{"compound": "orthorhombic ordered CsPbBr1.5I1.5", "space_group": "Pmmm, #47", "system": "pressurized to 1 GPa", "method": "GGA-PBEsol", "hole conductivity effective mass (directional harmonic mean) [m₀]": 0.097}
{"compound": "In3GaSe2S2", "space_group": "P3m1", "system": "+3% biaxial strain in the (0001) plane", "method": "GW (G₀W₀@PBE)", "calculated band gap [eV]": 0.3}
{"compound": "tetragonal TiNbN2", "space_group": "P4/mmm, #123", "system": "uniaxial strain ∥ [001]: +1.6%, transverse dimensions constant", "method": "GGA-PBEsol", "remark": "doubtful: the k-mesh, or the interpolation on it, may be too coarse", "average DOS within approximately ±0.2 eV of the Fermi level [states/eV per atom]": 0.474, "mean Fermi speed [10⁵ m/s]": 7.502}
{"compound": "orthorhombic ordered Ge0.5Si0.5PCl", "space_group": "Pmm2, #25", "method": "r²SCAN+D3(BJ)", "atomic volume [Å3/atom]": 24}
{"compound": "monoclinic LaYTa2O8", "space_group": "P2, #3", "system": "under +4.5% shear between [010] and [100]", "method": "r²SCAN+rVV10", "calculated smallest valence-to-conduction band gap at the same k-point [eV]": 4.637}
{"compound": "trigonal Y3Si2Br", "space_group": "P-3m1, #164", "method": "r²SCAN", "remark": "doubtful: it includes the strain energy of another functional's geometry", "formation energy [eV/atom]": -1.1}
{"compound": "orthorhombic K2AgVSe4", "space_group": "Fddd, #70", "system": "biaxially strained by -3% in the (001) plane, cell otherwise fixed", "method": "GGA-PBEsol", "mean nearest-neighbour distance [angstrom]": 2.560, "shortest bond length from V to its first coordination sphere [angstrom]": 2.300, "distance from V to its farthest first-shell neighbor [angstrom]": 2.300}
{"compound": "matlockite-type BaFCl", "space_group": "P4/nmm", "method": "GGA-PBE", "c13 [GPa]": 32.30, "c33 [GPa]": 57.79, "c44 [GPa]": 18.11, "Hill-averaged Poisson ratio": 0.308, "longitudinal sound speed in the polycrystalline material [km s⁻¹]": 3.829, "polycrystalline shear wave velocity [km s⁻¹]": 2.018, "experiment": "C13 31.9 GPa (sound velocities), C33 65.6 GPa (sound velocities), C44 20.4 GPa (sound velocities)"}
{"compound": "tetragonal ordered Sn0.5Ge0.25Si0.25O2", "space_group": "I-4, #82", "method": "SevenNet-l3i5+D3(BJ) (machine-learned potential)", "lowest zone-center optical phonon frequency (negative if imaginary) [1/cm]": 89.76}
{"compound": "3R-TaSe2", "system": "initial space group R3m, form 1", "method": "r²SCAN+rVV10", "average DOS within approximately ±0.2 eV of the Fermi level [states/eV per atom]": 0.743, "mean Fermi speed [10⁵ m/s]": 2.836}
{"compound": "monoclinic SiCl3", "space_group": "C2/m, #12", "system": "under +4.5% shear between [010] and [100]", "method": "DFT-LDA", "lowest zone-center optical phonon frequency (negative if imaginary) [1/cm]": 33.26}
{"compound": "trigonal ordered Mg0.25Cd0.25Zn0.5S", "space_group": "P3m1, #156", "method": "revPBE+D3(BJ)", "calculated smallest valence-to-conduction band gap at the same k-point [eV]": 1.871}
{"compound": "rhombohedral CTiO4", "space_group": "R-3m, #166", "system": "pressurized to 8 GPa", "method": "DFT-LDA", "atomic volume [Å3/atom]": 15}
{"compound": "Al", "space_group": "Fm-3m", "system": "-2.4% biaxial strain in the (110) plane", "method": "GGA-PBEsol", "DOS(E_F) [states/eV per atom]": 0.394, "mean Fermi speed [10⁵ m/s]": 14.65, "energy difference ΔE with respect to the unstrained lattice [meV atom⁻¹]": 6.080, "average of the two in-plane principal stresses (tension taken as positive) [GPa]": -2.961}
{"compound": "cubic Li2S", "method": "PBE+D4", "effective mass of electrons [m₀]": 0.40}
{"compound": "rhombohedral RuIr3O8", "space_group": "R-3, #148", "system": "+3% isotropic strain within the (11-20) plane", "method": "DFT-LDA", "remark": "doubtful", "average DOS within approximately ±0.4 eV of the Fermi level [states/eV per atom]": 0.627}
{"compound": "GaAlAsSb", "space_group": "R3m", "method": "DFT-LDA", "Voigt–Reuss–Hill shear modulus [GPa]": 35.82, "VRH-averaged elastic modulus E [GPa]": 90.03, "c11 [GPa]": 112.6, "c12 [GPa]": 37.44, "c13 [GPa]": 32.03, "c33 [GPa]": 127.7}
{"compound": "hexagonal Ta2NbN3", "space_group": "P-6, #174", "method": "GGA-PBEsol", "remark": "without LO-TO splitting", "top zone-centre optical mode [1/cm]": 689}
{"compound": "orthorhombic SbB3N4", "space_group": "Amm2, #38", "method": "r²SCAN", "calculated band gap [eV]": 0.0}
{"compound": "cubic TiO2", "space_group": "Fd-3m, #227", "method": "GGA-PBE", "remark": "without LO-TO splitting", "top zone-centre optical mode [1/cm]": 969, "experiment": "TiO2 (rutile, P42/mnm): highest zone-centre phonon 826 cm⁻¹ (Raman)"}
{"compound": "CuO", "system": "two-dimensional (2D) nanosheet", "method": "GGA-PBEsol", "electron work function [eV]": 5.0}
{"compound": "rhombohedral K4ZnP2", "space_group": "R-3m, #166", "method": "GGA-PBEsol", "mass per unit volume [g/cm3]": 2.025, "mean nearest-neighbour distance [angstrom]": 2.809, "a-axis lattice constant [angstrom]": 5.577, "c [angstrom]": 25.92, "⟨d⟩ from the Zn site to its 2 NNs [angstrom]": 2.195, "experiment": "a = 5.664 Å (single crystal, single-crystal X-ray diffraction)"}
{"compound": "tetragonal Pb6S3Se2Te", "space_group": "P4/mmm, #123", "system": "pressurized to 2 GPa", "method": "GGA-PBEsol", "relative change in volume ΔV/V_0 [%]": -3.366}
{"compound": "hexagonal BaPtIn", "space_group": "P-6m2, #187", "method": "PET-MAD-S 1.6 (machine-learned potential)", "lowest zone-center optical phonon frequency (negative if imaginary) [1/cm]": 54.93}